Simulation summary

Calculations on monoclinic TiWIrCu (Pm) (on the lattice of TiWNiCu) with r2SCAN+rVV10 yield a DOS within ~0.2 eV of E_F of 0.594 states/eV per atom.
Calculations on rhombohedral Pb5STe4 (R-3m) with vdW-DF-cx yield a directionally averaged hole effective mass (harmonic mean) of 0.131 m0.
With r²SCAN, we obtain for tetragonal Ti2CrIr2NiIn2 (P-4m2) (remark: doubtful) a ΔE_f of -0.45 eV per atom.
Calculations on cubic BeTiIrGa (F-43m) with LDA (remark: doubtful) yield a conduction-band effective mass of 4.04 m0.
Calculations on orthorhombic PuCoC2 (Amm2) with LDA yield a net spin moment of 1.17 μB/atom.
Calculations on AlB2-type BaGa2 with PBEsol+SOC yield a DOS within ~0.2 eV of E_F of 0.675 states/eV per atom and a mean Fermi velocity ⟨v_F⟩ of 2.922 10⁵ m/s.
With LDA, we obtain for cubic ZrIn6 (Fm-3m) a bulk modulus K of 67 GPa.
With GGA-PBEsol, we obtain for triclinic K2H4SnS2O10 (P-1) a theoretical band gap of 3.28 eV.
Calculations on orthorhombic Cr2Se2ClI (Pmm2) with rev-vdW-DF2 yield a volume per atom of 24.1 Å^3/atom.
Calculations on orthorhombic La4Ni4Ge2AsP (Imm2) (+0.8% uniaxial strain along [010]) with PBEsol+DMFT yield a long-time d-shell moment in the paramagnet (maximum over sites) of 0.080 μ_B, a largest equal-time local magnetic moment of any d shell of 1.009 μ_B and a quasi-particle mass in units of the bare band mass of 1.203.
With vdW-DF-C09, we obtain for Os9O10 (P-1) a DOS within ~0.4 eV of E_F of 0.618 states/eV per atom.
With r²SCAN, we obtain for orthorhombic Y3Sc2AlN6 (Pmm2) a theoretical direct band gap of 0.662 eV.
With GGA-PBEsol, we obtain for tetragonal V2FeCu5 (P-4m2) a volume per atom of 11.7 Å^3/atom.
Calculations on NaCl-type SnSe (+1.5% biaxial strain in the (111) plane) with CHGNet 0.3.0 (machine-learned potential) yield an elastic strain energy of 0.314 meV per atom and an avg. in-plane stress (+ = tension) of 0.102 GPa.
With GGA-PBEsol, we obtain for D022 VPt3 (I4/mmm) (spins alternating (101) planes) a D_calc of 18.36 g cm⁻³ and a mean nearest-neighbour distance of 2.718 Å.
With GGA-PBEsol, we obtain for HfPdSb (P-62m) a DOS within ~0.2 eV of E_F of 0.744 states/eV per atom.
With GGA-PBEsol, we obtain for rhombohedral Ta2Mn3Ge (R-3m) (spins parallel) a net spin moment of 0.48 μB/atom.
With GGA-PBEsol, we obtain for cubic ZrFeRhIn (F-43m) a bulk modulus K of 184 GPa.
Calculations on Zr3WN6 (Cmc21) with GGA-PBEsol yield a directionally averaged hole effective mass (harmonic mean) of 1.631 m0.
Calculations on tetragonal Rb2CaMgSb2 (P-4m2) (+1% uniaxial strain along [001], other dimensions held) with evGW0@r2SCAN yield a theoretical band gap of 2.18 eV.
With r²SCAN, we obtain for tetragonal Sc2InGa2N5 (I4mm) a volume per atom of 11.0 Å^3/atom.
With AM05, we obtain for CdSe (P3121) a DOS within ~0.2 eV of E_F of 0.008 states/eV per atom.
With r²SCAN, we obtain for wurtz-stannite Cu2ZnGeSe4 a volume per atom of 21.8 Å^3/atom. Experimentally, Cu2ZnGeSe4 (I-42m) has a volume of 21.73 Å³/atom (diffraction).
With rev-vdW-DF2, we obtain for monoclinic InSb2Se4 (Cm) (R3m order) a theoretical band gap of 0.00 eV.
Calculations on PtAg3Ga4 (R3) with GGA-PBEsol yield a volume per atom of 16.1 Å^3/atom.
With vdW-DF-C09, we obtain for tetragonal Ta2Ni (I4/mmm) a DOS within ~0.2 eV of E_F of 0.938 states/eV per atom and a mean Fermi velocity ⟨v_F⟩ of 3.885 10⁵ m/s.
With rSCAN, we obtain for BaTa2Se2S4 (Cm) a conduction-band effective mass of 0.96 m0.
With HSE, we obtain for Nb7Ru (Im-3m) a volume per atom of 17.1 Å^3/atom.
Calculations on monoclinic C5H10N2O5 (C2/c) with HSE06+D3(BJ) yield a theoretical direct band gap of 6.412 eV.
With HSE, we obtain for monoclinic Bi2Te3O10 (C2/c) a theoretical direct band gap of 4.090 eV.
Calculations on tetragonal CoNi2Al3 (P4/mmm) with LDA (remark: doubtful: it includes the strain energy of another functional's geometry) yield a ΔE_f of -0.68 eV per atom.
With v2-sregTM, we obtain for monoclinic HfSnS3Se (Cm) (-1.6% uniaxial strain along [010]) a DOS within ~0.2 eV of E_F of 0.088 states/eV per atom.